Simulation summary

O3-NaRhO$_2$ (R-3m, rhombohedral)
functional: r²SCAN
shear modulus: 76 GPa
Young's modulus E: 192 GPa

La$_5$Ir$_2$Hg$_2$ (Cmce, orthorhombic)
functional: r²SCAN
computed band gap: 0.00 eV

Rh$_6$CuAl$_5$ (Cmmm, orthorhombic)
functional: RPBE
E$_{ad}$ of O using RPBE: -0.254 eV

SrAgAs (P6$_3$/mmc, hexagonal)
functional: r²SCAN
computed band gap: 0.10 eV

ordered MoTe$_{0.5}$Se$_{1.5}$ (P3m1, trigonal)
functional: HSE06
computed direct gap E$_g$^dir: 1.35 eV
computed electronic band gap E$_g$ with SOC included: 1.05 eV
experiment: MoTe0.5Se1.5 (alloy, P63/mmc): optical gap = 1.42 eV (1 layer, photoluminescence peak)

Sr$_4$GeN$_4$ (C2/c, monoclinic)
functional: r²SCAN
theoretical density: 4.86 g cm⁻³
ΔE vs. competing phases: 24 meV atom⁻¹
cohesive energy (E$_{coh}$): 4.11 eV/atom

PrPd₃S₄ (111) (Pm3̄n)
functional: RPBE
work function Φ: 4.40 eV

double perovskite Ca$_3$TeO$_6$, gap: HSE06, wavelength: 589, thickness: 500
functional: r2SCAN with independent particles and HSE06's gap, at long wavelengths
zero-frequency IPA refractive index n(0): 1.82
Δn(ω→0) in the IPA: 0.017

MgFeGaO$_4$ (P4$_1$22, tetragonal)
functional: r²SCAN
theoretical density: 4.91 g cm⁻³
ΔE vs. competing phases: 27 meV atom⁻¹
cohesive energy (E$_{coh}$): 5.15 eV/atom

L10 PdCd
functional: r²SCAN
net spin moment: 0.00 μB per atom

Hf$_2$BBi (P6$_3$/mmc, hexagonal)
functional: r²SCAN
formation energy per atom: -0.56 eV/atom

Sc$_4$GeSe$_3$ (I4/mmm, tetragonal)
functional: r²SCAN
remark: 98% if the elements aren't told apart
fractional area of the dominant set of symmetry-equivalent faces on the Wulff polyhedron: 66 %